When triclinic AuTc(PO4)2 in P-1 is calculated with DFT-r2SCAN, the energy separation between the spin-up and spin-down valence band maxima is 0.21 eV and the spin splitting between the conduction band edges is 0.94 eV.
When monoclinic Fe2P2O7·2H2O in P21/c is calculated with r²SCAN+U, the 46 component of the elastic stiffness tensor in Voigt notation is -8.7 GPa.
When monoclinic CuNi2Te3 in P21/m is calculated with r²SCAN+rVV10, the ε_2 at 3 eV excluding the intraband (Drude) term is 6.1 and the ε_2 at 5 eV excluding the intraband (Drude) term is 7.7.
When orthorhombic TaVAl in Imma is calculated with DFT-r2SCAN, the resistivity–mean free path product along the worst axis is 21.8 ×10⁻¹⁶ Ω m².
We ran DFT-HSE06 on orthorhombic AgBiOSe in Pca21 and found that its calculated smallest direct gap is 1.71 eV, its calculated band-gap energy (incl. SOC) is 1.13 eV and its calculated minimum direct band gap with spin-orbit coupling is 1.37 eV. Experimentally, AgBiOSe (P4/nmm) has a band gap of 0.96 eV (powder, optical characterization).
When orthorhombic Ba3Mg8Zn3 in Immm is calculated with DFT-r2SCAN, the width of the hyperbolic region is 0.00 eV and the absorptive part ε_2 of the interband dielectric function averaged from 800 to 2500 nm is 44.
We ran r²SCAN+rVV10 shifted to the HSE06 gap on rhombohedral TlTbTe2 in R-3m and found that its long-wavelength index of refraction is 2.98, its electronic contribution to the dielectric constant is 8.89, its optical constant n at 589 nm is 3.44, its birefringence in the long-wavelength limit is 0.065, its refractive-index anisotropy at 589 nm is 0.062 and its energy at which direct absorption first reaches 1 per micrometre is 2.41 eV.
We ran DFT-HSE06 on trigonal NaBaYBr6 in P-31c and found that its calculated smallest direct gap is 5.65 eV, its calculated band-gap energy (incl. SOC) is 5.48 eV and its calculated minimum direct band gap with spin-orbit coupling is 5.60 eV.